Calculated properties

With GGA-PBEsol, we obtain for lonsdaleite Si a volume of 20 Å³/atom. Measurements on Si (Fd-3m) find a volume of 20.02 Å³/atom (300 K, diffraction).
Calculations on CdHgSeTe (Pmm2) with GGA-PBEsol yield a calculated band gap of 0.0 eV.
Calculations on the Er-Au compound ErAu (Cmcm) with PET-OMat-S (machine-learned potential) yield a volume of 23 Å³/atom. In experiments on it, the volume is 22.59 Å³/atom (diffraction).
Calculations on TaNbMo2As4 (tantalum niobium molybdenum arsenide) (P-1) (2/2 superlattice) with GGA-PBE yield a mean distance from Ta to its 6 nearest neighbours of 2.676 Å.
Calculations on FLaTe (P63mc) with r2SCAN meta-GGA yield a calculated band gap of 1.9 eV.
With rev-vdW-DF2, we obtain for a nanosheet of FeBr2 (iron bromide) a lattice constant a of 3.670 Å, a mean distance to the nearest neighbour of 2.602 Å and a height between the outermost atoms of 3.022 Å.
Calculations on TiMoSe4 (P-6m2) with PBE+D3(BJ) yield a density of states within about 0.4 eV of the Fermi level of 0.299 states/eV per atom.
Calculations on YTlOSe (Pmm2) with GGA-PBE yield a mean electron mass of 0.45 m_e.
Calculations on the Ag-Ir compound AgIr (P4/nmm) (2/2 superlattice) with GGA-PBE yield a bulk modulus of 165 GPa.
Calculations on LuYO3 (lutetium yttrium oxide) (P3m1) with MACE-MPA-0 (machine-learned potential) yield an elastic constant C44 of 83.50 GPa, a highest zone-centre vibration of the computed cell of 493.3 cm⁻¹, a Poisson's ratio (Hill average) of 0.357, a longitudinal speed of sound in a polycrystal of 5.316 km/s, a transverse speed of sound in a polycrystal of 2.506 km/s and an elastic Debye temperature of 354.6 K.
Calculations on NiPdSi2 (nickel palladium silicide) (P21/m) with GGA-PBEsol (remark: doubtful: it includes the strain energy of another functional's geometry) yield an energy of formation of -0.6 eV/atom.
With PET-OMAD-S (machine-learned potential), we obtain for C2HfN2Nb2Ti (P3m1) (1/1 superlattice) a volume of 11 Å³/atom.
With GGA-PBE, we obtain for FNSrZn (P4/nmm) (remark: doubtful) a hole mass (harmonic mean over directions) of 0.729 m_e.
Calculations on a sheet of ZrS2 with HSEsol yield an ionization energy of 7.0 eV.
With PET-OMAD-S (machine-learned potential), we obtain for AlAs2GaIn2Sb2 (Pc) (2/2 superlattice) a shear modulus (Hill average) of 25.07 GPa and a Young's modulus (Hill average) of 64.68 GPa.
Calculations on Fe2CoNiB4 (iron cobalt nickel boride) (Pmc21) (2/2 superlattice) with GGA-PBEsol yield a mean distance from Ni to its 7 nearest neighbours of 2.123 Å.